First-principles data

Within EAM (force field), CoPd (P-6m2) (-0.75% uniaxial strain along [0001]) is found to have a min. optical phonon freq. at Γ (imag. as negative) of 120.7 1/cm. δ-TiCu (P4/mmm) was studied in DFT-PBEsol, where its DOS within ~0.2 eV of E<sub>F</sub> equals 1.129 states/eV per atom and its average Fermi velocity equals 4.060 10⁵ m/s. Within DFT-PBE, YTaN<sub>2</sub>F<sub>2</sub> (P-4m2) is found to have a min. optical phonon freq. at Γ (imag. as negative) of 45.03 1/cm. Within MS2, CdPbSi (P6<sub>3</sub>/mmc) (remark: doubtful: it includes the strain energy of another functional's geometry) is found to have a formation energy of 0.51 eV atom⁻¹. LaLuAl<sub>2</sub>O<sub>6</sub> (Pmma) (-2.4% biaxial strain parallel to (010)) was studied in SevenNet-0 (machine-learned potential), where its volume equals 10.3 Å³/atom. Within DFT-PBE, Mg<sub>4</sub>ZrN<sub>4</sub> (P-43m) is found to have a min. optical phonon freq. at Γ (imag. as negative) of 205.1 1/cm and an average electronic part of the relative permittivity of 5.841. Experiment gives VN (B1, Fm-3m) a bulk modulus of 268 GPa (film on MgO substrate, may not reflect bulk value). Within DFT-PBEsol, rock-salt vanadium nitride (Fm-3m) (same cell size and shape as VO) is found to have a K<sub>0</sub> of 291 GPa. Within DFT-PBEsol, MnAuNiIn (F-43m) is found to have a magnetization M of 1.02 μB/atom. Within DFT (LDA), Zn2PBr (R3m) (-1% biaxial strain in the (0001) plane) is found to have a strain energy of 2.503 meV per atom and a mean in-plane stress (negative in compression) of -1.667 GPa. Within DFT-PBEsol, CdZn<sub>4</sub>Se<sub>5</sub> (I-4m2) (-3% biaxial strain parallel to (100)) is found to have a volume of 22.7 Å³/atom. Sr<sub>2</sub>TiPbO<sub>6</sub> (P4/mmm) was studied in DFT-PBEsol, where its crystal density equals 6.518 g/cm³, its mean nearest-neighbour (NN) spacing equals 2.149 Å, its cell parameter a equals 5.725 Å, its c equals 4.090 Å and its average nearest-neighbor distance at the 6-coordinate Pb site equals 2.097 Å. Within DFT-PBEsol, Na2FeCdAs2 (P-4m2) (spins ferromagnetic) is found to have a cell parameter a of 4.148 Å, a c of 7.209 Å, a crystal density of 4.875 g/cm³ and a mean nearest-neighbour (NN) spacing of 2.768 Å. Within RPBE, Hf<sub>2</sub>V<sub>2</sub>CN<sub>3</sub> (C2/m) is found to have a DOS within ~0.2 eV of E<sub>F</sub> of 0.517 states/eV per atom. Within MS2, TiNb<sub>3</sub>Ru<sub>8</sub>Al<sub>4</sub> (R-3m) (ε<sub>biax</sub> = +2.4% in the (0001) plane, all other strains zero) is found to have a DOS within ~0.4 eV of E<sub>F</sub> of 0.267 states/eV per atom, a strain energy of 27.53 meV per atom and a mean in-plane stress (negative in compression) of 12.17 GPa. Ga<sub>3</sub>AlN<sub>4</sub> (P-43m) was studied in PET-MAD-S 1.6+D3(BJ) (machine-learned potential), where its min. optical phonon freq. at Γ (imag. as negative) equals 198.1 1/cm. brookite TiO2 (Pbca) (-3% uniaxial strain along [001]) was studied in DFT-PBE, where its longest center-to-vertex distance in the O coordination polyhedron equals 2.061 Å and its average strain perpendicular to the loading direction equals 1.006 %. LiAuB<sub>2</sub>C<sub>2</sub> (Imm2) was studied in PET-OMAD-S (machine-learned potential), where its formation energy equals 0.09 eV atom⁻¹. beta-Si3N4 (P63/m) (-0.5% biaxial strain in the (10-10) plane) was studied in PBE+D3(BJ), where its direction-averaged hole mass m<sub>h</sub> (harmonic mean) equals 0.991 m0. YSc<sub>3</sub>Ga<sub>3</sub>N<sub>7</sub> (I4mm) was studied in DFT-PBE, where its volume equals 11.4 Å³/atom. Within GFN1-xTB (tight binding), Ge<sub>3</sub>Sn (P-4m2) (+1% biaxial strain parallel to (100)) is found to have a volume of 26.3 Å³/atom. NaMgGaO3 (C2/c) was studied in DFT-PBEsol (remark: without LO-TO splitting), where its highest-frequency Γ mode without LO–TO splitting equals 737 1/cm. Li<sub>2</sub>CdSiTe<sub>4</sub> (I-4) was studied in DFT (r2SCAN), where its formation energy equals -0.64 eV atom⁻¹. Experiment gives unstrained CsO2 (I4/mmm) a highest zone-centre phonon of 1137 cm⁻¹ (300 K, Raman). tetragonal cesium superoxide (-2.4% biaxial strain parallel to (001)) was studied in DFT (LDA) (remark: without LO-TO splitting), where its highest-frequency Γ mode without LO–TO splitting equals 1202 1/cm. CaMgNH (I-4m2) was studied in DFT-PBE, where its direction-averaged hole mass m<sub>h</sub> (harmonic mean) equals 1.069 m0.